DFT results

cubic GaAs
functional: r2SCAN
isotropic shear modulus μ (Hill approximation): 47.03 GPa
polycrystalline Young's modulus (Hill): 116.5 GPa
elastic stiffness constant C11: 118.3 GPa
elastic stiffness constant C12: 51.99 GPa
elastic stiffness constant C44: 59.44 GPa
Voigt-Reuss-Hill Poisson ratio ν_VRH: 0.238
expt.: shear modulus 46.6 GPa, Young's modulus 120 GPa (zincblende), C11 118.1 GPa (zincblende, single crystal, pure), C12 53.7 GPa (at room temperature, on a single crystal), C44 59.44 GPa (zincblende, single crystal, 298 K, adiabatic), Poisson's ratio 0.24

Li4Ag2BiSb (space group P-4m2, no. 115), 1:1 superlattice
functional: PET-OMat-S (machine-learned potential)
isotropic shear modulus μ (Hill approximation): 12.40 GPa
polycrystalline Young's modulus (Hill): 33.89 GPa
Voigt-Reuss-Hill Poisson ratio ν_VRH: 0.367
polycrystalline P-wave velocity: 3.084 km/s
v_t (polycrystal): 1.414 km/s
θ_D from elastic constants: 177.1 K

Ti2CoRuPt2Cu2 (space group Pmmm, no. 47), 1:1 superlattice
functional: SevenNet-l3i5 (machine-learned potential)
isotropic shear modulus μ (Hill approximation): 53.04 GPa
polycrystalline Young's modulus (Hill): 145.9 GPa
Voigt-Reuss-Hill Poisson ratio ν_VRH: 0.376
polycrystalline P-wave velocity: 4.788 km/s
v_t (polycrystal): 2.137 km/s
θ_D from elastic constants: 299.1 K

InAlGaN3 (space group Pmm2, no. 25), 1:1 superlattice
functional: PET-MAD-S 1.6 (machine-learned potential)
isotropic shear modulus μ (Hill approximation): 96.23 GPa
polycrystalline Young's modulus (Hill): 244.7 GPa

WSeS (space group P-3m1, no. 164), 4:4 superlattice
functional: GFN1-xTB (tight binding)
isotropic shear modulus μ (Hill approximation): 39.15 GPa
polycrystalline Young's modulus (Hill): 96.23 GPa
Voigt-Reuss-Hill Poisson ratio ν_VRH: 0.229

PdSnTe2 (space group P21/m, no. 11)
functional: PET-OMAD-S (machine-learned potential)
isotropic shear modulus μ (Hill approximation): 13.93 GPa
polycrystalline Young's modulus (Hill): 37.19 GPa
maximum zone-centre vibrational frequency of the computational cell: 206.6 1/cm

Au2CuPdIn3Sn (space group Pm, no. 6), 2:2 superlattice
functional: PET-OMAD-S (machine-learned potential)
isotropic shear modulus μ (Hill approximation): 14.45 GPa
polycrystalline Young's modulus (Hill): 41.05 GPa

ordered Sn0.25Ge0.75Te0.5Se0.5 (space group R3m, no. 160), 2:2 superlattice
functional: PET-OMat-S (machine-learned potential)
isotropic shear modulus μ (Hill approximation): 17.63 GPa
polycrystalline Young's modulus (Hill): 44.37 GPa
maximum zone-centre vibrational frequency of the computational cell: 186.6 1/cm
Voigt-Reuss-Hill Poisson ratio ν_VRH: 0.259
polycrystalline P-wave velocity: 3.083 km/s
v_t (polycrystal): 1.760 km/s

rock-salt ScN (space group Fm-3m, no. 225)
functional: rev-vdW-DF2
isotropic shear modulus μ (Hill approximation): 163.2 GPa
polycrystalline Young's modulus (Hill): 388.0 GPa
elastic stiffness constant C11: 417.1 GPa
elastic stiffness constant C12: 102.9 GPa
elastic stiffness constant C44: 167.5 GPa
Voigt-Reuss-Hill Poisson ratio ν_VRH: 0.189

CoNiAgCuSn4 (space group P2/m, no. 10), 1:1 superlattice
functional: PET-OMat-S (machine-learned potential)
isotropic shear modulus μ (Hill approximation): 24.89 GPa
polycrystalline Young's modulus (Hill): 68.04 GPa
maximum zone-centre vibrational frequency of the computational cell: 242.2 1/cm

TiVCrN3 (space group P-3m1)
functional: PET-OMat-S (machine-learned potential)
isotropic shear modulus μ (Hill approximation): 135.8 GPa
polycrystalline Young's modulus (Hill): 347.2 GPa
elastic stiffness constant C11: 455.8 GPa
elastic stiffness constant C12: 165.6 GPa
elastic stiffness constant C13: 185.6 GPa
elastic stiffness constant C33: 367.5 GPa

YScAlN3 (space group P2/c, no. 13), 2:2 superlattice
functional: PET-OMAD-S (machine-learned potential)
isotropic shear modulus μ (Hill approximation): 125.2 GPa
polycrystalline Young's modulus (Hill): 308.2 GPa

ordered Cd0.25Zn0.75Se0.25S0.25Te0.5 (space group P3m1, no. 156), 1:1 superlattice
functional: Stillinger-Weber (force field)
isotropic shear modulus μ (Hill approximation): 30.65 GPa
polycrystalline Young's modulus (Hill): 80.77 GPa
elastic stiffness constant C11: 124.2 GPa
elastic stiffness constant C12: 61.28 GPa
elastic stiffness constant C13: 46.28 GPa
elastic stiffness constant C33: 111.7 GPa

HfSn3Se4S4 (space group R-3m, no. 166), 2:2 superlattice
functional: MACE-MPA-0 (machine-learned potential)
isotropic shear modulus μ (Hill approximation): 19.21 GPa
polycrystalline Young's modulus (Hill): 47.76 GPa
elastic stiffness constant C11: 61.96 GPa
elastic stiffness constant C12: 18.99 GPa
elastic stiffness constant C13: 13.25 GPa
elastic stiffness constant C33: 64.12 GPa

Hf2Ti2CN (space group P2, no. 3), 2:2 superlattice
functional: PET-OMAD-S (machine-learned potential)
isotropic shear modulus μ (Hill approximation): 95.29 GPa
polycrystalline Young's modulus (Hill): 237.3 GPa

Ga2AlInAs2Sb2 (space group Pm), 1 + 1 superlattice
functional: PET-OMAD-S (machine-learned potential)
isotropic shear modulus μ (Hill approximation): 28.17 GPa
polycrystalline Young's modulus (Hill): 71.91 GPa

Co2Pt2CuNi (space group Pmm2), 1 + 1 superlattice
functional: PET-OMat-S (machine-learned potential)
isotropic shear modulus μ (Hill approximation): 83.30 GPa
polycrystalline Young's modulus (Hill): 218.0 GPa

CdHgZn2Se2Te2 (space group Pmm2), 1 + 1 superlattice
functional: PET-OMat-S+D3(BJ) (machine-learned potential)
isotropic shear modulus μ (Hill approximation): 17.17 GPa
polycrystalline Young's modulus (Hill): 46.06 GPa

Ti2TaCrC2 (space group P63/mmc)
functional: PET-OMat-S (machine-learned potential)
isotropic shear modulus μ (Hill approximation): 108.2 GPa
polycrystalline Young's modulus (Hill): 281.2 GPa
elastic stiffness constant C11: 401.8 GPa
elastic stiffness constant C12: 154.6 GPa
elastic stiffness constant C13: 146.0 GPa
elastic stiffness constant C33: 411.0 GPa

GaInNAs (space group P3m1, no. 156)
functional: PET-OMat-S (machine-learned potential)
isotropic shear modulus μ (Hill approximation): 13.80 GPa
polycrystalline Young's modulus (Hill): 38.73 GPa
elastic stiffness constant C11: 68.10 GPa
elastic stiffness constant C12: 59.28 GPa
elastic stiffness constant C13: 57.98 GPa
elastic stiffness constant C33: 151.0 GPa

Li2VS2 (space group Fmm2, no. 42)
functional: SevenNet-l3i5 (machine-learned potential)
isotropic shear modulus μ (Hill approximation): 16.90 GPa
polycrystalline Young's modulus (Hill): 44.53 GPa
maximum zone-centre vibrational frequency of the computational cell: 473.0 1/cm

TiWAl4 (space group F-43m)
functional: EAM (force field)
isotropic shear modulus μ (Hill approximation): 40.35 GPa
polycrystalline Young's modulus (Hill): 109.1 GPa
elastic stiffness constant C11: 176.8 GPa
elastic stiffness constant C12: 95.82 GPa
elastic stiffness constant C44: 40.26 GPa
maximum zone-centre vibrational frequency of the computational cell: 442.2 1/cm

Ta2W2GeSi7 (space group Pm), 2 + 2 superlattice
functional: SevenNet-l3i5 (machine-learned potential)
isotropic shear modulus μ (Hill approximation): 92.23 GPa
polycrystalline Young's modulus (Hill): 243.5 GPa
Voigt-Reuss-Hill Poisson ratio ν_VRH: 0.320
polycrystalline P-wave velocity: 6.010 km/s
v_t (polycrystal): 3.092 km/s
θ_D from elastic constants: 424.4 K

zinc-blende GaP (space group F-43m, no. 216)
functional: LAK
isotropic shear modulus μ (Hill approximation): 55.96 GPa
polycrystalline Young's modulus (Hill): 136.1 GPa
elastic stiffness constant C11: 132.4 GPa
elastic stiffness constant C12: 53.64 GPa
elastic stiffness constant C44: 70.84 GPa
Voigt-Reuss-Hill Poisson ratio ν_VRH: 0.216
expt.: shear modulus 56 GPa (polycrystal, 298 K), Young's modulus 139 GPa (polycrystal, 298 K), C11 141.2 GPa (zincblende, single crystal, 300 K, n-type, 1-8e16 cm-3), C12 62.03 GPa, C44 71.43 GPa, Poisson's ratio 0.31 (single crystal)

ordered Mg0.25Cd0.25Zn0.5O (space group P4/mmm, no. 123), 1:1 superlattice
functional: LDA
isotropic shear modulus μ (Hill approximation): 71.78 GPa
polycrystalline Young's modulus (Hill): 190.3 GPa
elastic stiffness constant C11: 290.3 GPa
elastic stiffness constant C12: 125.5 GPa
elastic stiffness constant C13: 133.8 GPa
elastic stiffness constant C33: 267.4 GPa

ZrHfTiPdSi4 (space group Pm, no. 6), 1:1 superlattice
functional: PET-OMat-S (machine-learned potential)
isotropic shear modulus μ (Hill approximation): 47.39 GPa
polycrystalline Young's modulus (Hill): 127.2 GPa
maximum zone-centre vibrational frequency of the computational cell: 404.8 1/cm

TiTaWVC2 (space group Pm, no. 6), 1:1 superlattice
functional: PET-MAD-S 1.6 (machine-learned potential)
isotropic shear modulus μ (Hill approximation): 106.2 GPa
polycrystalline Young's modulus (Hill): 277.1 GPa
maximum zone-centre vibrational frequency of the computational cell: 744.6 1/cm
Voigt-Reuss-Hill Poisson ratio ν_VRH: 0.305
polycrystalline P-wave velocity: 5.903 km/s
v_t (polycrystal): 3.128 km/s

SrMgZnN2 (space group P2/c), 2 + 2 superlattice
functional: PET-OMat-S (machine-learned potential)
isotropic shear modulus μ (Hill approximation): 70.59 GPa
polycrystalline Young's modulus (Hill): 171.5 GPa
Voigt-Reuss-Hill Poisson ratio ν_VRH: 0.215
polycrystalline P-wave velocity: 6.373 km/s
v_t (polycrystal): 3.841 km/s
θ_D from elastic constants: 521.5 K

PtPdSe4 (space group P2/m, no. 10)
functional: PET-MAD-S 1.6 (machine-learned potential)
remark: doubtful: it relaxed to a cell whose proportions differ from the given one's by over 8%
isotropic shear modulus μ (Hill approximation): 19.55 GPa
polycrystalline Young's modulus (Hill): 48.03 GPa

ordered Mo0.5W0.5B4 (space group Pmmn, no. 59), 2:2 superlattice
functional: PET-MAD-S 1.6 (machine-learned potential)
isotropic shear modulus μ (Hill approximation): 270.3 GPa
polycrystalline Young's modulus (Hill): 620.2 GPa

ScGaInN3 (space group Pm, no. 6), 1:1 superlattice
functional: SevenNet-l3i5+D3(BJ) (machine-learned potential)
isotropic shear modulus μ (Hill approximation): 51.32 GPa
polycrystalline Young's modulus (Hill): 138.0 GPa

Zn2GeSe2S2 (space group P-42m, no. 111), 2:2 superlattice
functional: PET-MAD-S 1.6+D3(BJ) (machine-learned potential)
isotropic shear modulus μ (Hill approximation): 26.61 GPa
polycrystalline Young's modulus (Hill): 66.81 GPa
Voigt-Reuss-Hill Poisson ratio ν_VRH: 0.255
polycrystalline P-wave velocity: 4.236 km/s
v_t (polycrystal): 2.428 km/s
θ_D from elastic constants: 285.1 K